In$_3$GaSb$_2$P$_2$ in Cmm2 was studied in r2SCAN (remark: doubtful: so small a gap may close between the k-points), where its theoretical bandgap energy equals 0.08 eV.
Within AM05, willemite-II Si$_3$N$_4$ in I$\bar{4}$3d is found to have a theoretical bandgap energy of 3.94 eV. In the lab, Si3N4 (cubic spinel, Fd-3m) shows a band gap of 4.8 eV (powder, soft X-ray absorption and emission spectroscopy).
Cr2AlNbSe6 in R3 ((0001) biaxial strain, ε∥ = +1.5%, ε⊥ = 0) was studied in revPBE, where its theoretical bandgap energy equals 0.00 eV.
Within HSE06, MgSnO$_2$ in Pmn2$_1$ is found to have a theoretical bandgap energy of 1.69 eV.
Within PBE0, half-Heusler LuNiSb in F-43m is found to have a theoretical bandgap energy of 1.05 eV.
Sn4S3SeTe4 in P3m1 (+3.6% shear strain between [11-20] and [1-100]) was studied in PBE+D3(BJ), where its theoretical bandgap energy equals 0.00 eV.
SrCaSi in Pnma was studied in TPSS, where its theoretical bandgap energy equals 0.46 eV.
Within r2SCAN, WMoS3Se in P3m1 is found to have a theoretical bandgap energy of 0.86 eV.
Sr$_2$HfZrO$_6$ in P4/mmm was studied in HSE06@PBE, where its theoretical bandgap energy equals 5.39 eV.
Within PBEsol, ordered Sn$_{0.5}$Ge$_{0.5}$ in P3m1 (-1.2% [0001] uniaxial strain) is found to have a theoretical bandgap energy of 0.00 eV.
Ni$_2$CuAl$_3$ in Pm (+0.75% equibiaxial strain in (100)) was studied in PBEsol, where its theoretical bandgap energy equals 0.00 eV.
InGaAl2N4 in Pm was studied in PBE, where its theoretical bandgap energy equals 1.79 eV.